At the PBE level, Al2AsP (P-4m2) shows a direction-averaged hole mass mh (harmonic mean) of 0.280 m_0 and an energy of mixing ΔE_mix (reference states: AlAs and AlP, both in space group F-43m) of 8.237 meV atom⁻¹.
According to PBE, LiGaGe (P63mc) (remark: doubtful: it includes the strain energy of another functional's geometry) has a formation enthalpy of -0.27 eV atom⁻¹.
According to LDA, cubic BaK (Pm-3m) has a V/N of 59.1 A^3/atom.
At the PBEsol level, trigonal ordered Mg0.5Hg0.5Se (P3m1) shows a Hill shear modulus of 13.75 GPa, a VRH Young's modulus of 37.71 GPa, a stiffness matrix element C11 of 70.13 GPa, a stiffness matrix element C12 of 43.36 GPa and a stiffness matrix element C13 of 34.75 GPa.
According to PET-OMat-S (machine-learned potential), cubic BN (16 GPa) has a V/N of 5.7 A^3/atom. Measurements on BN (F-43m) at ambient pressure find a volume of 5.91 Å³/atom (diffraction).
At the HSE06@PBE level, trigonal Ca3Sb2 (P-3m1) shows a theoretical Eg of 1.02 eV.
At the r2SCAN level, tetragonal ZnBa2N2 (I4/mmm) (remark: doubtful) shows a conduction-band effective mass of 0.77 m_0.
According to PET-OMAD-S (machine-learned potential), trigonal BeCdSeTe (P3m1) has a formation enthalpy of -0.34 eV atom⁻¹.